Crystal & Symmetry & System & Method & Remark & Result & measured \\
\hline
ZnWO4 & P2/c & (001) surface, 7.5 Å film & DFT-PBE & - & E_vac − E_CBM 4.8 eV & - \\
IrPd2NiGe2 & P4/nmm & (100) surface, 3.7 Å film & PET-OMat-S (machine-learned potential) & - & E_surf 1.3 J m⁻² & - \\
Ga4P3N & P-43m & - & PET-MAD-S 1.6 (machine-learned potential) & - & E_form -0.4 eV/atom & - \\
BiPO4 & Cmcm & (001) surface, 7.2 Å film & HSE06@PBE & - & ionisation energy 8.3 eV & - \\
TiSiC2 & Cm & As-on-C substitution (site 8 of 8), 1 in 24 & DFT-r2SCAN & - & cell parameter a 5.559 Å; unit-cell parameter b 3.209 Å; lattice parameter c 21.58 Å; ⟨d⟩ from the doped site to its 4 NNs 2.397 Å; change in cell volume per atom 2.489 % & - \\
chalcopyrite AgGaS2 & - & (110) face, 6.0 Å film & revPBE & - & computed band gap E_g 1.9 eV & bulk AgGaS2 (I-42d): band gap = 2.64 eV (optical absorption edge) \\
TiO2 & Pnma & (001) face, 9.0 Å film & SevenNet-l3i5 (machine-learned potential) & doubtful & E_surf 0.7 J m⁻² & TiO2 (rutile, P42/mnm): mean surface energy = 2.2 J/m² (surface enthalpy) \\
WSn3O8 & Pmmm & Ga-on-Sn substitution (site 1 of 3), 11.1% Ga & DFT-PBEsol & - & D(E) averaged from about 0.4 eV below to about 0.4 eV above E_F 0.230 states/eV per atom & - \\
CoNiSi4 & R-3m & (11-20) face, 7.5 Å film & WC & - & computed band gap E_g 0.0 eV & - \\
L12 PtCu3 & - & (111) face, 4.3 Å film & DFT-PBE & doubtful & D(E) averaged from about 0.2 eV below to about 0.2 eV above E_F 0.477 states/eV per atom & - \\
CdZnSnO4 & Imma & neutral O vacancy (next to 2 Cd, 1 Sn and 1 Zn), 28-atom cell & DFT-HSE06 & - & computed largest gap near E_F 1.215 eV; computed energy of the lowest unoccupied state relative to the highest occupied state 1.215 eV & - \\
Sc2SeTe2 & R-3m & two-dimensional (2D) nanosheet, 1 layer & DFT (LDA) & - & computed band gap E_g 0.0 eV & - \\
Pt & - & substitutional Pd, 1 in 27 & DFT-r2SCAN & - & cell parameter a 3.938 Å; ⟨d⟩ from the doped site to its 12 NNs 2.779 Å; change in cell volume per atom -0.122 % & - \\
KMgAs & Pmmn & neutral K vacancy, under -3% of biaxial strain in the (100) plane (on the ordered crystal's own axes), 24-atom cell & DFT-r2SCAN & doubtful: the moment doesn't fit the electron count, so bands are partly filled on this k-mesh & computed largest gap near E_F 1.786 eV; computed energy of the lowest unoccupied state relative to the highest occupied state 0.000 eV & - \\
InVSe4 & P2/m & two-dimensional (2D) nanosheet, 1 layer & DFT (LDA) & - & D(E) averaged from about 0.2 eV below to about 0.2 eV above E_F 0.653 states/eV per atom; maximum spin magnetic moment on a single atom 0.000 Bohr magnetons & - \\
Bi5SbTe9 & Cm & two-dimensional (2D) nanosheet, 1 layer & DFT (LDA) & - & E_vac − E_CBM 4.7 eV & - \\
Ta3CN2 & Amm2 & - & DFT-PBE & - & D(E) averaged from about 0.4 eV below to about 0.4 eV above E_F 0.229 states/eV per atom & - \\
InGa2N3 & P3m1 & - & HSE06@PBE & - & computed largest gap near E_F 1.270 eV; computed energy of the lowest unoccupied state relative to the highest occupied state 1.270 eV & - \\
In2AlN3 & Cmc21 & (100) face, 5.1 Å film & DFT (LDA) & - & ionisation energy 5.0 eV & - \\
Ru8CuAl7 & I4/mmm & In-on-Al substitution (site 2 of 3), 1 in 14 & optB86b-vdW & - & D(E) averaged from about 0.4 eV below to about 0.4 eV above E_F 0.854 states/eV per atom & - \\
ordered In0.8Ga0.2P0.2As0.8 & R3m & (11-20) face, 8.4 Å film & SevenNet-l3i5 (machine-learned potential) & - & E_surf 0.4 J m⁻² & - \\
TiW & Cmmm & - & r2SCAN+rVV10 & doubtful: it includes the strain energy of another functional's geometry & E_form 0.0 eV/atom & - \\
Ga2PAs & P3m1 & neutral As interstitial, 36-atom cell, from the pure elements & PET-OMat-S (machine-learned potential) & - & defect formation enthalpy ΔH_f 3.3 eV & - \\
Pt10Cd2AsP & I4/mmm & - & DFT-PBE & - & theoretical density 16.46 g/cc; mean NN distance 2.572 Å; cell parameter a 5.666 Å; lattice parameter c 14.34 Å; mean interatomic distance between arsenic and its 8 nearest neighbouring atoms 2.516 Å; mean interatomic distance between phosphorus and its 8 nearest neighbouring atoms 2.462 Å & - \\